First-principles data

Sn2SO3 (R-3m, No. 166); HSE06@PBE; calculated widest gap near the Fermi level 3.040 eV; calculated gap between filled and empty levels 3.040 eV
GeSi2 (I-4m2, No. 119), neutral Ge on the Si site (next to 4 Si), cell size N_atoms = 30; DFT (PBE); calculated widest gap near the Fermi level 0.584 eV; calculated gap between filled and empty levels 0.584 eV
rock-salt magnesium oxide, neutral vacant Mg site, cell size N_atoms = 32; DFT (r2SCAN); calculated widest gap near the Fermi level 5.746 eV; calculated gap between filled and empty levels 0.000 eV; vs lab value: undoped MgO (Fm-3m): band gap 7.7 eV (direct, optical)
Al3Sc2GaN6 (Amm2, No. 38); hybrid DFT (HSE06); calculated widest gap near the Fermi level 2.877 eV; calculated gap between filled and empty levels 2.877 eV
lithium hydride (LiH) (R-3m, No. 166), Zn-on-Li substitution, -2.4% biaxial strain in the (111) plane, 1/16 doping; DFT (PBE); calculated widest gap near the Fermi level 2.659 eV; calculated gap between filled and empty levels 0.000 eV
GeSi2N4 (P21/m, No. 11); GFN1-xTB (tight binding); calculated widest gap near the Fermi level 3.704 eV; calculated gap between filled and empty levels 3.704 eV
sodium tetraiodoaluminate (NaAlI4) (Pnma, No. 62), K-on-Na substitution, sublattice concentration 1/4; HSE06@PBE; calculated widest gap near the Fermi level 4.477 eV; calculated gap between filled and empty levels 4.477 eV
silica (SiO2) (Fddd, No. 70), neutral vacant Si site, cell size N_atoms = 36; DFT (PBEsol); calculated widest gap near the Fermi level 3.802 eV; calculated gap between filled and empty levels 0.392 eV; vs lab value: undoped SiO2 (phase not stated): band gap 9.0 eV (indirect)
tetragonal γ-lithium aluminate, Mg-on-Li substitution, sublattice concentration 1/8; rev-vdW-DF2; calculated widest gap near the Fermi level 4.304 eV; calculated gap between filled and empty levels 0.000 eV
AlGaN2 (R-3m); PBE0@PBE; calculated widest gap near the Fermi level 4.148 eV; calculated gap between filled and empty levels 4.148 eV
IGZO (InGaZnO4) (R3m, No. 160), Cd-on-Ga substitution, sublattice concentration 1/4; B3LYP; calculated widest gap near the Fermi level 1.774 eV; calculated gap between filled and empty levels 0.656 eV; net spin moment of the cell 1 μB; largest spin moment on one atom 0.402 μB; vs lab value: undoped InGaZnO4 (R-3m): band gap 3.27 eV (powder, optical gap)
lithium arsenide (Li3As) (P6/mmm, No. 191), neutral vacant As site, cell size N_atoms = 32; PBE+D3(BJ) (remark: doubtful: the moment doesn't fit the electron count, so bands are partly filled on this k-mesh); calculated widest gap near the Fermi level 0.672 eV; calculated gap between filled and empty levels 0.000 eV
gallium antimonide (GaSb) (P3m1, No. 156), Mg-on-Ga substitution, sublattice concentration 1/18; DFT (r2SCAN); calculated widest gap near the Fermi level 0.318 eV; calculated gap between filled and empty levels 0.000 eV; vs lab value: undoped GaSb (ZnS type, F-43m): band gap 0.7 eV (298 K)
Ge3N4 (P31c); PBE+D3; calculated widest gap near the Fermi level 2.333 eV; calculated gap between filled and empty levels 2.333 eV
Al5InN6 (Cm, No. 8); DFT (PBE); calculated widest gap near the Fermi level 2.509 eV; calculated gap between filled and empty levels 2.509 eV
HfTiO4 (P21), neutral O vacancy (site 3 of 4), 24-atom cell; DFT (PBE); calculated widest gap near the Fermi level 2.453 eV; calculated gap between filled and empty levels 0.022 eV; vs lab value: HfTiO4 (orthorhombic, Pbcn): optical gap 3.42 eV (film, annealed, indirect allowed transition, XPS Hf:Ti 0.38:0.62, optical absorption)
Al9Ga3O16N2 (P1, No. 1), dopants far apart; r2SCANh+D4 (remark: doubtful); calculated widest gap near the Fermi level 3.036 eV
CdI2-type hafnium disulfide, Sb-on-Hf substitution, sublattice concentration 1/9; r2SCAN+D3(BJ)-ATM; calculated widest gap near the Fermi level 0.908 eV; calculated gap between filled and empty levels 0.000 eV; vs lab value: undoped HfS2 (1T layered, P-3m1): band gap 2.0 eV
cubic strontium hafnate (Pm-3m, No. 221), neutral vacant Sr site, cell size N_atoms = 40; DFT (LDA); calculated widest gap near the Fermi level 3.790 eV; calculated gap between filled and empty levels 0.000 eV; vs lab value: undoped SrHfO3 (cubic perovskite, Pm-3m): band gap 6.1 eV
beta-silicon nitride; SCAN; calculated widest gap near the Fermi level 4.887 eV; calculated gap between filled and empty levels 4.887 eV; vs lab value: Si3N4 (amorphous): band gap 5.0 eV (298 K)
Ga4In3P5As2 (Cm, No. 8), neutral As on the Ga site (site 2 of 4), cell size N_atoms = 28; HSE06@PBE; calculated widest gap near the Fermi level 0.520 eV; calculated gap between filled and empty levels 0.520 eV
Zn3SSeTe (P3m1, No. 156), neutral vacant Te site, cell size N_atoms = 24; HSE06@PBE; calculated widest gap near the Fermi level 1.549 eV; calculated gap between filled and empty levels 1.549 eV
GaIn3Se4 (P3m1, No. 156), neutral In on the Ga site (site 2 of 2), cell size N_atoms = 48; PBE+D3(BJ); calculated widest gap near the Fermi level 0.335 eV; calculated gap between filled and empty levels 0.335 eV
wurtzite aluminum nitride, C-on-N substitution, doped with 6.25% carbon; DFT (PBE); calculated widest gap near the Fermi level 3.460 eV; calculated gap between filled and empty levels 0.383 eV; vs lab value: undoped AlN (hexagonal, P63mc): band gap 6.3 eV
GaAl5P6 (Pm); PBE+D3(BJ); calculated widest gap near the Fermi level 1.584 eV; calculated gap between filled and empty levels 1.584 eV
MgZnTe2 (P-4m2), Cd substituting for Zn, 1 in 8; hybrid DFT (HSE06); calculated widest gap near the Fermi level 2.464 eV; calculated gap between filled and empty levels 2.464 eV
InAl3O6 (R3), neutral Al vacancy (site 3 of 3), 40-atom cell; DFT (PBEsol); calculated widest gap near the Fermi level 3.603 eV; calculated gap between filled and empty levels 0.000 eV
tin disulfide (SnS2) (Fd-3m, No. 227); PBE0@PBE; calculated widest gap near the Fermi level 2.655 eV; calculated gap between filled and empty levels 2.655 eV; vs lab value: SnS2 (2H, P-3m1): band gap 2.2 eV (indirect)
Ag2ReTcO8 (I-4); DFT (PBE); calculated widest gap near the Fermi level 2.078 eV; calculated gap between filled and empty levels 2.078 eV
4H-zinc sulfide, Ga-on-Zn substitution (site 2 of 2), doped with 25% gallium; PBE+D3(BJ); calculated widest gap near the Fermi level 1.070 eV; calculated gap between filled and empty levels 0.000 eV; vs lab value: undoped ZnS (4H, P63mc): band gap 3.85 eV
ZrSiC2 (R3m); HSE06@PBE; calculated widest gap near the Fermi level 1.921 eV; calculated gap between filled and empty levels 1.921 eV
ZnMgO2 (Pmc21, No. 26); HSEsol; calculated widest gap near the Fermi level 3.754 eV; calculated gap between filled and empty levels 3.754 eV; vs lab value: Mg0.5Zn0.5O (alloy): band gap 4.5 eV (film)